Calculated properties

TiMo2 in I4/mmm / AM05 / density of electronic states g(E) within roughly 0.2 eV on either side of the Fermi level: 0.808 states/eV per atom
Pd2Ni2GeSi3 in Pm / SevenNet-l3i5 (machine-learned potential) / cell volume per atom: 14 A^3/atom
Hf2Se10Zr3 in R-3m, No. 166 / r²SCAN / density of electronic states g(E) within roughly 0.4 eV on either side of the Fermi level: 0.244 states/eV per atom
Lu2Sc2Si3 in P-6m2, No. 187, at 6 GPa / PBEsol / cell volume per atom: 23 A^3/atom
Se4SnTeZn4 in R3m, No. 160 / PBE / electron effective mass: 0.14 m0
orthorhombic PtSi, +2% biaxial strain in the (001) plane, other dimensions held / PBEsol / density of electronic states g(E) within roughly 0.2 eV on either side of the Fermi level: 0.237 states/eV per atom / E_strain: 14.97 meV/atom / average in-plane stress (tensile positive): 7.631 GPa
L21 MgNi2Sn / SevenNet-l3i5 (machine-learned potential) / formation energy: -0.3 eV/atom
Ge5HfN8 in R-3m, No. 166 / HSE06 / calculated band gap: 2.2 eV
beta-Ga2O3, +4.5% uniaxial strain along [100], other dimensions held / HSE06@PBE / calculated band gap: 3.6 eV [experimental value: unstrained Ga2O3 (beta, monoclinic, C2/m): band gap 4.6 eV (powder, 300 K, diffuse reflectance)]
HfN5TiZr3 in Cm, No. 8, -2.4% uniaxial strain along [001] / PET-MAD-S 1.6 (machine-learned potential) / cell volume per atom: 11 A^3/atom
BaCaMn2O6 in P4/mmm, No. 123, +1.5% biaxial strain in the (001) plane / PW91 (remark: not the ground state) / total magnetic moment per atom: 0.6 Bohr magnetons per atom
Mo4SSe5Te2 in P3m1, -0.8% biaxial strain in the (0001) plane / PBE+D3(BJ) / lattice parameter a: 3.284 angstrom / cell parameter along the c axis: 25.79 angstrom / D_calc: 7.346 g/cm3 / ⟨d_NN⟩: 2.534 angstrom / minimum first-shell distance around Mo: 2.411 angstrom / distance from molybdenum to the furthest atom in its first coordination sphere: 2.701 angstrom